{"compound": "chalcopyrite silver gallium sulfide", "system": "starting from the I-42d structure", "method": "PBEsol", "lowest optical phonon at the zone centre (negative if imaginary) [cm⁻¹]": 33.84}
{"compound": "MgZn2O3", "space_group": "Imm2", "system": "+1.2% uniaxial strain along [001]", "method": "revTPSS", "theoretical band gap [eV]": 1.4, "measured": "MgZn2O3 (alloy, P63mc): band gap 3.99 eV (film, optical transmission)"}
{"compound": "VSnSe4", "space_group": "No. 164", "system": "under biaxial strain of +2.25% in the (0001) plane, other dimensions fixed", "method": "PBE+D3(BJ)", "density of states within about 0.2 eV of the Fermi level [states/eV per atom]": 0.529, "spin polarisation near the Fermi level [%]": 73.51, "largest spin moment on one atom [μB]": 1.363, "energy relative to the unstrained cell [meV/atom]": 9.067, "mean in-plane stress, positive in tension [GPa]": 2.747}
{"compound": "PdRu3Ge2Si2", "space_group": "No. 6", "method": "SevenNet-l3i5 (machine-learned potential)", "formation energy [eV/atom]": -0.5}
{"compound": "antifluorite Rb2S", "space_group": "Fm-3m", "system": "at 6 GPa", "method": "PBE", "lattice constant a [Å]": 7.259, "density [g/cm³]": 3.526, "mean distance to the nearest neighbour [Å]": 3.143, "shortest distance from S to its first shell of neighbours [Å]": 3.143, "longest distance from S to its first shell of neighbours [Å]": 3.143, "change in volume [%]": -20.49, "measured": "Rb2S (Fm-3m) at ambient pressure: density 2.912 g/cm³ (given as specific gravity); Rb2S (antifluorite, Fm-3m) at ambient pressure: a = 7.65 Å"}
{"compound": "Ge2Bi2Te5", "space_group": "No. 8", "method": "PBE", "theoretical smallest direct gap [eV]": 0.347}
{"compound": "trigonal Te", "space_group": "P3121", "system": "at 4.5 GPa", "method": "LDA", "lowest optical phonon at the zone centre (negative if imaginary) [cm⁻¹]": 79.27}
{"compound": "Hg2ZnSe3", "space_group": "No. 119", "method": "PBE", "formation energy [eV/atom]": -0.4}
{"compound": "Ga2SeS", "system": "sheet", "method": "PW91", "remark": "doubtful", "electron affinity [eV]": 4.2}
{"compound": "SnW2SiO8", "space_group": "No. 44", "method": "PBEsol", "density [g/cm³]": 8.353, "mean distance to the nearest neighbour [Å]": 1.871, "lattice constant a [Å]": 6.352, "lattice constant b [Å]": 6.492, "lattice constant c [Å]": 6.194, "mean distance from the W site to its 6 nearest neighbours [Å]": 2.011}
{"compound": "Ga7AlAs8", "space_group": "P-4m2", "method": "PBEsol", "lowest optical phonon at the zone centre (negative if imaginary) [cm⁻¹]": 42.12}
{"compound": "Ag3Cu3Sn2", "space_group": "No. 6", "system": "biaxially strained by +2% in the (001) plane", "method": "PBE", "density of states within about 0.2 eV of the Fermi level [states/eV per atom]": 0.270, "energy relative to the unstrained cell [meV/atom]": 2.317, "mean in-plane stress, positive in tension [GPa]": 0.912}
{"compound": "BaSrZr2O6", "space_group": "No. 123", "system": "biaxially strained by +2.4% in the (001) plane", "method": "PET-OMat-S+D3(BJ) (machine-learned potential)", "energy relative to the unstrained cell [meV/atom]": 17.04, "mean in-plane stress, positive in tension [GPa]": 7.398}
{"compound": "hcp Ir", "space_group": "P63/mmc", "method": "r2SCAN+rVV10", "volume [Å³/atom]": 14, "measured": "Ir (Fm-3m): volume 14.15 Å³/atom (diffraction)"}
{"compound": "La2PN", "space_group": "No. 123", "method": "PBE", "remark": "without LO-TO splitting", "highest zone-center phonon frequency [cm-1]": 258}
{"compound": "ZrTaC2", "space_group": "No. 166", "method": "PBEsol", "remark": "doubtful", "lattice constant c [Å]": 15.80}
{"compound": "NiO (nickel oxide)", "space_group": "No. 166", "system": "under biaxial strain of +3% in the (0001) plane, other dimensions fixed", "method": "PBEsol", "net magnetic moment [μB/atom]": 0.0}
{"compound": "YTaBr7Cl", "space_group": "No. 1", "system": "biaxially strained by +1.2% in the (100) plane", "method": "optB88-vdW", "remark": "doubtful", "hole mass (harmonic mean over directions) [m_e]": 1.585}
{"compound": "HLuO2", "space_group": "Pa-3", "method": "PBEsol", "shear modulus (Hill average) [GPa]": 76.71, "Young's modulus (Hill average) [GPa]": 199.1, "elastic constant C11 [GPa]": 272.7, "elastic constant C12 [GPa]": 110.2, "elastic constant C44 [GPa]": 73.80}
{"compound": "Ti2NbVO8", "space_group": "Cmm2", "system": "+3.6% uniaxial strain along [010]", "method": "PBE", "theoretical band gap [eV]": 0.0}
{"compound": "WMo3S8", "space_group": "No. 187", "method": "GFN1-xTB (tight binding)", "remark": "doubtful: it relaxed to a cell whose proportions differ from the given one's by over 8%", "lowest optical phonon at the zone centre (negative if imaginary) [cm⁻¹]": 13.79}
{"compound": "YScGaN3", "space_group": "P3m1", "system": "-3% biaxial strain in the (0001) plane, other dimensions held", "method": "revPBE", "theoretical band gap [eV]": 0.8}
{"compound": "cubic lead hafnate", "space_group": "No. 221", "system": "starting from the Pm-3m structure", "method": "SevenNet-l3i5 (machine-learned potential)", "formation energy [eV/atom]": -2.5}
{"compound": "SiO2 (silica)", "space_group": "No. 20", "system": "biaxially strained by -4.5% in the (100) plane", "method": "r²SCAN", "longest distance from Si to its first shell of neighbours [Å]": 1.618, "strain normal to the (100) plane [%]": -1.466}